DFT results

ordered MoS₀.₅Se₀.₅Te (P3m1, No. 156) by PBE0 (remark: doubtful) => calculated lowest direct band-gap energy E_dir 1.151 eV
GaBNP (Pmm2) by HSE06 => calculated lowest direct band-gap energy E_dir 0.761 eV
Ge1 Ti1 (F-43m, No. 216), at the lattice parameters of SnGe by PBE => calculated lowest direct band-gap energy E_dir 0.415 eV
Hf2 S6 Zr1 (C2/m, No. 12) by PBEsol => calculated lowest direct band-gap energy E_dir 0.903 eV
cinnabar-type mercuric selenide, (10-10)-plane biaxial strain: +3% by HSE06@PBE => calculated lowest direct band-gap energy E_dir 1.192 eV [measured: unstrained HgSe (F-43m): band gap = 0.0 eV (zero-gap material)]
ordered Cs₁.₅Rb₀.₅PtCl₆ (P-4m2, No. 115) by PBE => calculated lowest direct band-gap energy E_dir 1.986 eV
Cd1 O2 Sn1 (P4mm, No. 99), pressure: 4 GPa by HSE06@PBE => calculated lowest direct band-gap energy E_dir 1.457 eV
NaZnHCl2 (Pmmm) by HSE06@PBE => calculated lowest direct band-gap energy E_dir 4.654 eV
Mg1 O4 Sn3 (Cm, No. 8), uniaxial strain ε = +1.2% along [001] by PBE0@PBE => calculated lowest direct band-gap energy E_dir 2.720 eV
ordered In₀.₇₅Ga₀.₂₅P₀.₇₅As₀.₂₅ (Pmm2, No. 25) by PBE => calculated lowest direct band-gap energy E_dir 0.476 eV
Ga1 In2 P3 (I-4m2, No. 119), at the lattice parameters of In₂GaAs₃ by HSE06+D3(BJ) => calculated lowest direct band-gap energy E_dir 0.687 eV
ordered Sn₀.₂₅Si₀.₂₅Ge₀.₅O₂ (P-1, No. 2), (001)-plane biaxial strain: -0.5% by GW (G0W0@PBE) => calculated lowest direct band-gap energy E_dir 4.042 eV
lithium orthotellurate (R-3, No. 148) by HSE06@PBE => calculated lowest direct band-gap energy E_dir 5.147 eV
strontium titanium oxide (P4mm, No. 99) by LDA => calculated lowest direct band-gap energy E_dir 2.154 eV [measured: SrTiO3 (perovskite, Pm-3m): smallest direct gap = 3.75 eV (ellipsometry)]
Ba2 O6 Sn1 Ti1 (Amm2, No. 38), +1% equibiaxial strain in (001), other strain components zero by GW (G0W0@PBE) => calculated lowest direct band-gap energy E_dir 3.994 eV
Al1 As3 Ga2 (P6₃mc, No. 186) by PBEsol => calculated lowest direct band-gap energy E_dir 0.701 eV
zirconium oxide (P4₂/nmc, No. 137) by GW (G0W0@PBE) => calculated lowest direct band-gap energy E_dir 5.651 eV [measured: ZrO2 (tetragonal, P42/nmc): smallest direct gap = 5.87 eV (film, nanostructure, 5 nm layers in Al2O3 nanolaminate, Al2O3 absorption subtracted, optical transmission and reflection)]
CdSn2ZnO4 (P4mm), on the lattice of MgSn2ZnO4 by PBE+D3(BJ) => calculated lowest direct band-gap energy E_dir 1.146 eV
AlI3, sheet, +1% biaxial strain in its plane by HSE06 => calculated lowest direct band-gap energy E_dir 3.456 eV
Br3 Cu1 Li2 (P-3m1, No. 164) by AM05 => calculated lowest direct band-gap energy E_dir 2.046 eV
NaCl-type tin(II) selenide by r2SCAN+SOC => calculated lowest direct band-gap energy E_dir 0.201 eV [measured: SnSe (orthorhombic, Pnma): smallest direct gap = 1.2 eV (300 K)]
epsilon-iron monosilicide by HSEsol (remark: doubtful: the step to a band edge, which was taken from another method's bands, may not hold here) => calculated lowest direct band-gap energy E_dir 1.381 eV [measured: smallest direct gap = 0.07 eV (cubic FeSi (B20), single crystal, 7 K, spectroscopic ellipsometry)]
Al1 La2 O6 Sc1 (R-3, No. 148), at the lattice parameters of Y₂ScAlO₆ by PBEsol => calculated lowest direct band-gap energy E_dir 4.467 eV
AlInN2 (P3m1) by PBE0 => calculated lowest direct band-gap energy E_dir 2.653 eV [measured: Al0.5In0.5N (alloy, wurtzite, P63mc): optical gap = 2.56 eV (film, sputtered on sapphire, degenerate n-type 10^20-10^21 cm-3, Burstein-Moss shifted)]